Computed values

InMnCsCl₆ in P312, trigonal was studied in optB88-vdW, where its net spin moment equals 0.56 μ_B/atom.

Co₃FeY₂ (10-10) in P6₃/mmc, hexagonal (13.2 Å slab) was studied in hybrid DFT (HSE06) (remark: doubtful: the cells may be in different spin or electronic states, so their differences needn't come from the stated change), where its net spin moment equals 1.03 μ_B/atom.

The (110) surface of Fr3FeF6 in Fm-3m (13.5 Å film) was studied in DFT (PBEsol), where its net spin moment equals 0.50 μ_B/atom.

Al₂FeMn in I-4m2, tetragonal was studied in PBEsol+SOC, where its net spin moment equals 1.13 μ_B/atom. When Al2FeMn (alloy, Pm-3m) is measured, the saturation moment per atom is 0.4725 μB (5 K, vibrating sample magnetometry).

Cd₂Dy (11-20) in P6/mmm, hexagonal (4.9 Å slab) was studied in BEEF-vdW, where its net spin moment equals 1.60 μ_B/atom.

Within optB88-vdW, RuPdF₆ in R-3, rhombohedral is found to have a net spin moment of 0.21 μ_B/atom.

VMg₄O₅ (001) in I4/m, tetragonal (6.4 Å slab) was studied in DFT (r2SCAN) (remark: not the ground state), where its net spin moment equals 0.30 μ_B/atom.

FeMn₂B₂ (101) in P4/mbm, tetragonal (7.7 Å slab) was studied in hybrid DFT (HSE06), where its net spin moment equals 1.59 μ_B/atom.

MnPt5 in Cmmm was studied in DFT-LDA, where its net spin moment equals 0.72 μ_B/atom.

Within r²SCAN+rVV10, the (110) surface of CoCrP2 in Pmc21 (8.2 Å film) is found to have a net spin moment of 0.58 μ_B/atom.

Within DFT (PBEsol), NpCl₄ (110) in I4₁/amd, tetragonal (14.5 Å slab) is found to have a net spin moment of 0.60 μ_B/atom.

Within DFT (PBEsol), CoIr₂Ru₃ (10-10) in P-3m1, trigonal (6.9 Å slab) is found to have a net spin moment of 0.25 μ_B/atom.

Sc₂Fe₂CSn₂ (010) in C2/m, monoclinic (6.7 Å slab) was studied in DFT (PBEsol), where its net spin moment equals 0.32 μ_B/atom.

SnRhCoSc in Pmmm, orthorhombic was studied in DFT (PBEsol), where its net spin moment equals 0.15 μ_B/atom.

AlCoRhRu (11-20) in P3m1, trigonal (5.4 Å slab) was studied in hybrid DFT (HSE06), where its net spin moment equals 0.99 μ_B/atom.

Al₅Co₄Mn in P4/mmm, tetragonal was studied in DFT (r2SCAN) (remark: doubtful), where its net spin moment equals 0.19 μ_B/atom.

NiPd₄Fe₄ (110) in I4/mmm, tetragonal (11.4 Å slab) was studied in hybrid DFT (HSE06) (remark: doubtful: the cells may be in different spin or electronic states, so their differences needn't come from the stated change), where its net spin moment equals 1.71 μ_B/atom.

Within rVV10, UPTe (100) in I4/mmm, tetragonal (8.0 Å slab) is found to have a net spin moment of 0.28 μ_B/atom.

A 2D sheet of UNI in P4/nmm, tetragonal (1-layer-thick film) was studied in HISS, where its net spin moment equals 0.67 μ_B/atom.

IrFe₅ (110) in P4/mmm, tetragonal (7.9 Å slab) was studied in hybrid DFT (HSE06), where its net spin moment equals 2.67 μ_B/atom.

Within hybrid DFT (HSE06), the (001) surface of EuIn2Ir4Ge4 in I-42m (8.7 Å film) is found to have a net spin moment of 0.66 μ_B/atom.

Within DFT-LDA, IrRb₂O₂F₄ (110) in C2/m, monoclinic (10.3 Å slab) is found to have a net spin moment of 0.11 μ_B/atom.

Within DFT (r2SCAN), PtMnSe₄ in P2/m, monoclinic is found to have a net spin moment of 0.51 μ_B/atom.

Al₂Co₃Mo (110) in P4/mmm, tetragonal (3.9 Å slab) was studied in PBEsol+SOC (remark: doubtful), where its net spin moment equals 0.20 μ_B/atom.

AuPd₈Fe₂ (110) in C2/m, monoclinic (11.2 Å slab) was studied in DFT (PBEsol), where its net spin moment equals 0.82 μ_B/atom.

TiMn2O6 in P-31m was studied in DFT (r2SCAN) (remark: not the ground state), where its net spin moment equals 0.67 μ_B/atom.

Within r²SCAN+rVV10, Nb₂FeTe₆ in C2/m, monoclinic is found to have a net spin moment of 0.28 μ_B/atom.

Within DFT (r2SCAN), AlCu₃Nb₂ (10-10) in P6₃/mmc, hexagonal (12.8 Å slab) is found to have a net spin moment of 0.17 μ_B/atom.

Pd₂Ni₂FeZr in Imm2, orthorhombic was studied in DFT (r2SCAN), where its net spin moment equals 0.61 μ_B/atom.

Within PBEsol+SOC, CrMn2Ni5 in I4/mmm (remark: doubtful) is found to have a net spin moment of 0.64 μ_B/atom.

Within hybrid DFT (HSE06), PdPt₄Fe₅ (110) in P2/m, monoclinic (4.6 Å slab) is found to have a net spin moment of 1.84 μ_B/atom.

Within HSEsol, VMg₅O₆ (010) in C2/m, monoclinic (9.0 Å slab) (remark: doubtful) is found to have a net spin moment of 0.21 μ_B/atom.